Computed values

r²SCAN+rVV10 run on AuSeO3 in P-1, at 600 K finished: phonon frequency below which 50% of the heat is carried = 45 cm^-1, phonon frequency below which 90% of the heat is carried = 203 cm^-1
HSE06+SOC run on monoclinic Li₂ZnSnS₄ in Pc, holes finished: thermopower S with 1e+18 carriers/cm³ at 600 K = 680 uV/K, thermopower S with 1e+19 carriers/cm³ at 600 K = 483 uV/K, thermopower S with 1e+20 carriers/cm³ at 600 K = 292 uV/K, thermopower S with 1e+21 carriers/cm³ at 600 K = 128 uV/K
r²SCAN+SOC run on tetragonal Cu₂GaAlTe₄ in I4̄2m, holes (remark: The undoped crystal's own electrons and holes change the coefficient by 10 μV/K or more up to 10¹⁸ per cm³ at 600 K and up to 10¹⁹ at 900 K, and the second set's often at heavier doping and lower temperature too. Those values, of which some even have their sign reversed, hang on the gap, and on giving electrons and holes the same relaxation time. r2SCAN usually makes a gap too narrow. HSE06 gives these bands a gap of 0.88 eV) finished: thermopower S with 1e+18 carriers/cm³ at 300 K = 418 uV/K, thermopower S with 1e+19 carriers/cm³ at 300 K = 240 uV/K, thermopower S with 1e+20 carriers/cm³ at 300 K = 101 uV/K, thermopower S with 1e+21 carriers/cm³ at 300 K = 36 uV/K
r²SCAN+SOC run on monoclinic AsS₂ in C2, CB electrons finished: maximum PF/τ at 300 K = 9.7 ×10¹⁰ W/(m K² s), maximum PF/τ at 600 K = 25 ×10¹⁰ W/(m K² s), maximum PF/τ at 900 K = 36 ×10¹⁰ W/(m K² s)
r²SCAN run on orthorhombic Sr₂CaO₃ in Fddd (remark: without LO-TO splitting) finished: ω_max(Γ) = 486 cm^-1
r²SCAN run on hexagonal Nd₃FeGaS₇ in P6₃ finished: pressure shift rate of the highest-frequency vibrational mode = 7.1 cm-1/GPa, mode Grüneisen parameter γ(ω_max) = 1.16, minimum mode Grüneisen parameter γ_min (ω ≥ 50 cm-1) = 0.2, B0 = 62 GPa
r²SCAN+SOC run on CaNb2O4 in Pbcm finished: intrinsic thermopower at 900 K with a scattering rate proportional to the density of states = 778 uV/K
r²SCAN+U run on rhombohedral MgMnTi₂O₆ in R3 finished: rms displacement of Mg along c at 298 K = 0.074 angstrom, rms displacement of Mg perpendicular to c at 298 K = 0.073 angstrom, rms displacement of Mn along c at 298 K = 0.077 angstrom, rms displacement of Mn perpendicular to c at 298 K = 0.073 angstrom, rms displacement of Ti along c at 298 K = 0.064 angstrom, rms displacement of Ti perpendicular to c at 298 K = 0.062 angstrom
r²SCAN run on orthorhombic MgRuO₄ in Pnc2 (remark: without LO-TO splitting) finished: ω_max(Γ) = 728 cm^-1
r²SCAN run on orthorhombic NaLa(CO₃)₂ in Pmc2₁ finished: ε∞ = 2.91, ionic dielectric constant = 6.25, RI = 1.71, birefringence = 0.133, reflectance R (hν < Eg) = 0.068, electronic polarizability αe = 11.1 Å³ per formula unit
r²SCAN run on tetragonal BaYMn₂O₅ in P4/mmm finished: net magnetization = 0.0 μ_B/atom [measured: BaYMn2O5 (P4/nmm): saturation moment per atom 0.1056 μB (powder, magnetization)]
r²SCAN run on tetragonal Sr₃Ti₂O₅F₄ in I4/mmm (remark: has imaginary modes) finished: ε∞ = 4.15, RI = 2.04, birefringence = 0.314, reflectance R (hν < Eg) = 0.117, electronic polarizability αe = 21.5 Å³ per formula unit, ωLO,max = 824 cm^-1
r²SCAN run on monoclinic Zr₂(PO₄)₂(SO₄) in Cc finished: maximum longitudinal piezoelectric stress coefficient = 0.14 C/m², largest longitudinal piezoelectric charge coefficient = 1.0 pC/N, max. shear d coefficient = 2.0 pC/N, hydrostatic charge coefficient dh (absolute value) = 0.5 pC/N, piezoelectric voltage constant g33 maximized over crystal orientation = 14.0 mV m/N, largest squared electromechanical coupling coefficient for thickness vibration = 0.2 %
r²SCAN and HSE06 run on pyrochlore Gd₂Hf₂O₇ finished: ωLO,max = 681 cm^-1
r²SCAN+rVV10 run on rhombohedral TlDySe₂ in R3̄m, 600 K finished: lattice contribution to the thermal conductivity along a within one grain of size 100 nm = 0.72 W m-1 K-1, single-grain lattice thermal conductivity κl (b axis, 100 nm grain) = 0.72 W m-1 K-1, c-axis lattice thermal conductivity of a single 100 nm grain = 0.47 W m-1 K-1
HSE06+SOC run on orthorhombic SrMgO₂ in Pnma, CB electrons finished: thermopower S with 1e+18 carriers/cm³ at 600 K = -457 uV/K, thermopower S with 1e+19 carriers/cm³ at 600 K = -263 uV/K, thermopower S with 1e+20 carriers/cm³ at 600 K = -100 uV/K
r²SCAN run on NaMg3Al6Si6O18(BO3)3(OH)4 in R3m finished: average frequency weighted by the Na partial VDOS = 163 cm^-1, average frequency weighted by the Mg partial VDOS = 352 cm^-1, average frequency weighted by the Al partial VDOS = 417 cm^-1, average frequency weighted by the H partial VDOS = 1664 cm^-1, average frequency weighted by the Si partial VDOS = 609 cm^-1, average frequency weighted by the B partial VDOS = 918 cm^-1
r²SCAN run on Ta₂AlC MAX phase in P6₃/mmc finished: volume per atom = 14 Å3/atom
r²SCAN+SOC run on monoclinic CdSbS₂Br in C2/m, holes finished: thermopower S with 1e+18 carriers/cm³ at 300 K = 621 uV/K, thermopower S with 1e+19 carriers/cm³ at 300 K = 423 uV/K, thermopower S with 1e+20 carriers/cm³ at 300 K = 236 uV/K, thermopower S with 1e+21 carriers/cm³ at 300 K = 75 uV/K
PBEsol+SOC run on hexagonal LaYPd₄Sn₂ in P6̄m2 finished: Fermi velocity vF (rms) = 0.56 ×10⁶ m/s, Allen–Dynes logarithmically averaged phonon energy = 10 meV, ħω̄_2 = 12 meV, product λ⟨ω²⟩ of electron-phonon coupling strength and mean-square phonon energy = 58 meV², phonon energy ħω where cumulative λ(ω) reaches λ/2 = 10 meV, highest phonon energy ħω_max = 24 meV
HSE06+SOC run on x-Ca₂SiO₄, holes (remark: The holes are so heavy that they may hop rather than move in bands, which the calculation assumes) finished: thermopower S with 1e+18 carriers/cm³ at 600 K = 816 uV/K, thermopower S with 1e+19 carriers/cm³ at 600 K = 618 uV/K, thermopower S with 1e+20 carriers/cm³ at 600 K = 420 uV/K, thermopower S with 1e+21 carriers/cm³ at 600 K = 221 uV/K
r²SCAN+rVV10 run on orthorhombic Ag₂SnSe₂S in Cmc2₁ (remark: may be too low, without LO-TO splitting) finished: highest phonon frequency ω_max = 314 cm^-1
r²SCAN+U run on cubic SrCu₃Mn₄O₁₂ in Im3̄ finished: mean on-site interatomic force constant (IFC) for Sr = 198 N/m, mean on-site interatomic force constant (IFC) for Cu = 219 N/m, mean on-site interatomic force constant (IFC) for Mn = 360 N/m, mean on-site interatomic force constant (IFC) for O = 211 N/m
r²SCAN+SOC run on La3AgSnS7 in P63, electrons finished: thermopower S with 1e+18 carriers/cm³ at 600 K = -716 uV/K, thermopower S with 1e+19 carriers/cm³ at 600 K = -518 uV/K, thermopower S with 1e+20 carriers/cm³ at 600 K = -320 uV/K, thermopower S with 1e+21 carriers/cm³ at 600 K = -122 uV/K